Q: What does HSE12s give for Cs3TaSe3Te (space group Cmc21)?
A: The calculated bandgap energy is 2.81 eV.

Experiment gives unstrained In (I4/mmm) a band gap of 0 eV (a metal, no gap).
Task: estimate the DFT (PBEsol) result for body-centered tetragonal indium (+1% [001] uniaxial strain).
Answer: calculated bandgap energy 0.00 eV

Q: What does HISS give for MnAl2SnO6 (space group R3)?
A: The calculated bandgap energy is 4.33 eV.

Task: estimate the DFT-LDA result for NbRuCoIr (space group F-43m).
Answer: calculated bandgap energy 0.00 eV

Q: What does DFT (PBEsol) give for RuFe3Zn4 (space group P4/mmm)?
A: The calculated bandgap energy is 0.00 eV.

As measured, TaTe2 (C2/m) has a band gap of 0 eV (metallic, no gap).
Q: What does r2SCAN meta-GGA give for tantalum ditelluride (space group P63/mmc)?
A: The calculated bandgap energy is 0.00 eV.

Task: estimate the r2SCAN+SOC result for Y2Mn2Ga2B (space group C2/m) (+1% (100) biaxial strain).
Answer: calculated bandgap energy 0.00 eV

Task: estimate the HSE06 hybrid DFT result for AgInGa5 (space group P4/mmm) (-1.2% (110) biaxial strain).
Answer: calculated bandgap energy 0.00 eV